{"compound": "AuSn2Sb", "space_group": "R-3m", "method": "r²SCAN", "ρ_0 × λ (∥ c) [10⁻¹⁶ Ω m²]": 10.42}
{"compound": "AgGa2Ge", "space_group": "P4/mmm", "method": "MS-B86bl", "remark": "doubtful", "mean Fermi speed [10⁵ m/s]": 11.26}
{"compound": "spinel magnesium orthosilicate", "system": "-3.6% biaxial strain in the (001) plane, other dimensions held", "method": "optB88-vdW", "strain-induced change in total energy [meV atom⁻¹]": 36.06, "average of the two in-plane principal stresses (tension taken as positive) [GPa]": -18.47}
{"compound": "GdIr", "space_group": "P63/mmc", "method": "HSE", "theoretical band-gap energy [eV]": 0.00}
{"compound": "AlZn3", "space_group": "R-3m", "system": "+3% biaxial strain in the (0001) plane", "method": "PET-OMat-S (machine-learned potential)", "frequency of the lowest Γ-point optical mode (negative values denote imaginary frequencies) [cm-1]": 82.83}
{"compound": "rhombohedral lanthanum orthoferrite", "space_group": "R-3c", "system": "+2.4% biaxial strain in the (0001) plane, other dimensions held", "method": "BEEF-vdW", "density of states N(E) averaged over approximately E_F ± 0.2 eV [states/eV per atom]": 0.518, "spin polarisation near the Fermi level [%]": -51.30, "maximum site-projected spin moment [μ_B]": 3.396, "strain-induced change in total energy [meV atom⁻¹]": 9.388, "average of the two in-plane principal stresses (tension taken as positive) [GPa]": 6.146, "expt.": "LaFeO3 (Pnma): ordered moment 4.4 μB (for Fe, at 110 K, by neutron diffraction, on a polycrystal)"}
{"compound": "Be2Ge2P3Bi", "space_group": "C2", "method": "GGA-PBEsol", "modulus of rigidity (Hill average) [GPa]": 52.36, "Hill-averaged Young's modulus [GPa]": 127.8, "ν_H": 0.221, "isotropic aggregate V_P [km/s]": 5.418, "transverse acoustic velocity v_T in polycrystalline form [km/s]": 3.243, "Debye temperature from elastic constants [K]": 397.6}
{"compound": "Ta3NbPd4", "space_group": "I4/mmm", "method": "r2SCAN+D3(BJ)-ATM+SOC", "volume [Å³/atom]": 15.9}
{"compound": "BeCN2", "space_group": "I-42d", "system": "at 6 GPa", "method": "GW (G₀W₀@PBEsol)", "theoretical minimum direct band gap [eV]": 6.635}
{"compound": "Ti2VPd3Ge3", "space_group": "Amm2", "method": "r²SCAN", "remark": "not the ground state; doubtful", "bulk resistivity at room temperature [μΩ·cm]": 189.8}
{"compound": "BaZnGa2Al", "space_group": "I-4m2", "system": "+1% uniaxial strain along [001]", "method": "GGA-PBEsol", "remark": "without LO-TO splitting", "ω_max(Γ) [cm-1]": 250}
{"compound": "In5AlSb6", "space_group": "P3m1", "method": "r²SCAN", "remark": "without LO-TO splitting", "ω_max(Γ) [cm-1]": 309}
{"compound": "Ag2CuZn", "space_group": "C2/m", "method": "HSE", "theoretical band-gap energy [eV]": 0.00}
{"compound": "SnSi6C", "space_group": "P3m1", "system": "at 5 GPa", "method": "DFT-LDA", "volume [Å³/atom]": 17.8}
{"compound": "Sc2RuZn2", "space_group": "I4/mmm", "method": "GGA-PBEsol", "modulus of rigidity (Hill average) [GPa]": 56.93, "Hill-averaged Young's modulus [GPa]": 144.8, "elastic stiffness c11 [GPa]": 199.1, "elastic stiffness c12 [GPa]": 58.63, "elastic stiffness c13 [GPa]": 78.20, "elastic stiffness c33 [GPa]": 132.1}
{"compound": "TiNb2Al9", "space_group": "Fmmm", "system": "at 10 GPa", "method": "LDA (VWN)", "density of states N(E) averaged over approximately E_F ± 0.4 eV [states/eV per atom]": 0.274}
{"compound": "In3Ga2P4Sb", "space_group": "Cm", "method": "r²SCAN", "ΔH_f [eV atom⁻¹]": -0.36}
{"compound": "tantalum diboride", "space_group": "P6_3/mmc", "method": "rSCAN", "theoretical band-gap energy [eV]": 0.00, "expt.": "TaB2 (phase not stated): band gap 0 eV (metallic, no gap)"}
{"compound": "Rb6H4IBr", "space_group": "C2/m", "method": "HSE", "ΔH_f [eV atom⁻¹]": -0.69}
{"compound": "L12 Cu3Pt", "method": "OFR2", "volume [Å³/atom]": 12.4}
{"compound": "SrMgBeN2", "space_group": "I4mm", "method": "HSE12s", "theoretical band-gap energy [eV]": 1.12}
{"compound": "Zr2Cu2GeSiSb2", "space_group": "P-4m2", "method": "r²SCAN", "ΔH_f [eV atom⁻¹]": -0.45}
{"compound": "Y6InBiO2", "space_group": "Fm-3m", "system": "+0.5% uniaxial strain along [110]", "method": "GGA-PBEsol", "volume [Å³/atom]": 21.3}
{"compound": "CaZrP2O8", "space_group": "C2/m", "method": "GGA-PBEsol", "ΔH_f [eV atom⁻¹]": -2.86}
{"compound": "CsRbTe2", "space_group": "Pmc2_1", "system": "-1% biaxial strain in the (001) plane", "method": "PET-OMat-S+D3(BJ) (machine-learned potential)", "volume [Å³/atom]": 40.8}
{"compound": "TaVWRu", "space_group": "P4mm", "method": "r²SCAN", "frequency of the lowest Γ-point optical mode (negative values denote imaginary frequencies) [cm-1]": 126.5}
{"compound": "MgZnSnO4", "space_group": "Imma", "method": "rigid-ion Morse (force field)", "frequency of the lowest Γ-point optical mode (negative values denote imaginary frequencies) [cm-1]": 130.9}
{"compound": "LaCuSb", "space_group": "P6_3/mmc", "method": "optB88-vdW", "ΔH_f [eV atom⁻¹]": -0.79}
{"compound": "Mg2ScSn", "space_group": "P4/mmm", "method": "GGA-PBEsol", "elastic stiffness c13 [GPa]": 28.88, "elastic stiffness c33 [GPa]": 108.5, "elastic stiffness c44 [GPa]": 50.62, "ν_H": 0.202, "isotropic aggregate V_P [km/s]": 5.380, "transverse acoustic velocity v_T in polycrystalline form [km/s]": 3.287}
{"compound": "SnGe3Si6", "space_group": "I-4m2", "system": "-3% uniaxial strain along [110], other dimensions held", "method": "DFT-LDA", "strain-induced change in total energy [meV atom⁻¹]": 8.694, "uniaxial tensile stress (negative in compression) [GPa]": -4.393}
{"compound": "TiAg5", "space_group": "P4/mmm", "system": "on the lattice of HfAg5", "method": "MACE-MPA-0 (machine-learned potential)", "remark": "without LO-TO splitting", "ω_max(Γ) [cm-1]": 184}
{"compound": "SrCaNI", "space_group": "P-3m1", "system": "-0.5% biaxial strain in the (0001) plane", "method": "vdW-DF-cx", "theoretical minimum direct band gap [eV]": 2.030}